Hg2MgSe3 in P63mc, #186, on the lattice of MgCd2Se3 by ωB97X => calculated minimum direct band gap 4.794 eV
ordered Sr0.5Ca0.5O in P4/mmm, #123, at 2 GPa by HSE06 => calculated minimum direct band gap 4.924 eV
half-Heusler IrZrSb, -2.4% biaxial strain in the (001) plane by HSE06 => calculated minimum direct band gap 2.548 eV; vs expt.: unstrained IrZrSb (F-43m): smallest direct gap 1.9 eV (powder, diffuse reflectance)
LiYTe2 in P4/mmm by HSE06 => calculated minimum direct band gap 0.455 eV
MgTe (magnesium telluride) in R3m, #160, +1% biaxial strain in the (0001) plane, other dimensions held by HSE06 => calculated minimum direct band gap 3.136 eV; vs expt.: unstrained MgTe (F-43m): band gap 3.5 eV (quoted in the Experimental column of Table 1)
Mg3Zn2S3Se2 in R3m, -2.25% uniaxial strain along [1-100] by HSE06 => calculated minimum direct band gap 3.081 eV
Li2Na2Cs4TeSe3 in Fmm2, #42, at 6 GPa by WC => calculated minimum direct band gap 2.280 eV
AgPS in Pnma, #62, +2.4% biaxial strain in the (001) plane, other dimensions held by PBEsol+D3(BJ) (remark: doubtful: the gap is so narrow that the bands may be crossed or inverted) => calculated minimum direct band gap 0.143 eV
MgTiF6 (magnesium hexafluorotitanate) in R-3, #148 by revPBE0+SOC => calculated minimum direct band gap 7.657 eV
HgYCsBr6 in P312, #149, at 3 GPa by WC => calculated minimum direct band gap 1.893 eV
Bi2Ba2O2Te3 in C2/m, #12 by GGA-PBEsol => calculated minimum direct band gap 1.260 eV
BiYK2S4 in P2/m, #10 by HSE06 => calculated minimum direct band gap 2.959 eV
In2AuAgSe4 in I-4, #82 by HSE06 => calculated minimum direct band gap 0.405 eV, hole conductivity effective mass (directional harmonic mean) 0.134 m_0
Na6OTe2 in P-3m1, #164 by HSE06 => calculated minimum direct band gap 2.403 eV
CuNaC2 in P4/mmm, #123, +1% uniaxial strain along [100], other dimensions held by LDA => calculated minimum direct band gap 1.105 eV
K4CdP2 in R-3m by HSE06 => calculated minimum direct band gap 1.689 eV
PbHf2GeO8 in Cmm2, #35 by HSE03 => calculated minimum direct band gap 2.646 eV
AlGa2InSb4 in P-42m, #111 by mTASK => calculated minimum direct band gap 0.919 eV
SnRhAgS4 in Imma, #74 by r²SCAN => calculated minimum direct band gap 1.315 eV
ZrCdAg2S4 in I-42m, #121 by vdW-DF-C09 => calculated minimum direct band gap 1.409 eV
CsKSe in F-43m, on the lattice of CsKS by r2SCANh => calculated minimum direct band gap 3.481 eV
CsH2I in Pmmn, #59 by r2SCAN+D3(BJ) => calculated minimum direct band gap 4.886 eV
La4Se3SCl4 in Pm, #6 by M08-HX => calculated minimum direct band gap 4.388 eV
Sr3SSe2 in Immm, #71 by evGW0@PBEsol => calculated minimum direct band gap 4.166 eV
Ba3SrNb2O9 in P-3m1, +2.4% biaxial strain in the (0001) plane, other dimensions held by LDA => calculated minimum direct band gap 2.828 eV
FeGa3 in P42/mnm by GGA-PBEsol => calculated minimum direct band gap 0.608 eV
GaInAl2NSb3 in Amm2, #38 by HSE06 => calculated minimum direct band gap 0.817 eV, hole conductivity effective mass (directional harmonic mean) 0.437 m_0
Zn3Ca2STe4 in R3m, #160 by HSE06 => calculated minimum direct band gap 2.055 eV, hole conductivity effective mass (directional harmonic mean) 0.393 m_0
KFrI2 in R-3m, #166, -1.5% biaxial strain in the (0001) plane by r2SCAN+rVV10 => calculated minimum direct band gap 4.063 eV
PdTlRbF3Br in Pm, #6, +2% biaxial strain in the (001) plane by DD-r2SCANH => calculated minimum direct band gap 4.626 eV
bct silicon in I4/mmm, #139, +0.75% uniaxial strain along [001] by SCAN0 => calculated minimum direct band gap 1.623 eV; vs expt.: unstrained Si (phase not stated): smallest direct gap 3.4 eV (4 K)
cubic cadmium(II) fluoride, -1.5% uniaxial strain along [111] by evGW@r2SCAN => calculated minimum direct band gap 7.656 eV; vs expt.: unstrained CdF2 (Fm-3m): smallest direct gap 8.7 eV